MoS3 (Imma) was studied in GFN1-xTB (tight binding), where its average DOS within approximately ±0.2 eV of the Fermi level equals 0.522 states/eV per atom.

Within hybrid DFT (HSE06), InAlGa2P4 (Amm2) (with the lattice vectors of InAlGa2As4) is found to have a lowest zone-center optical phonon frequency (negative if imaginary) of 76.75 cm^-1.

Cu3Au-type Pd3Sn was studied in DFT-PBEsol, where its cell volume per atom equals 15.7 A^3/atom. Experiment gives Pd3Sn (Pm-3m) a volume of 15.61 Å³/atom (diffraction).

MgLa2HfO6 (R-3) was studied in DFT-PBEsol (remark: without LO-TO splitting), where its maximum zone-center phonon frequency (no LO-TO splitting) equals 707 cm^-1.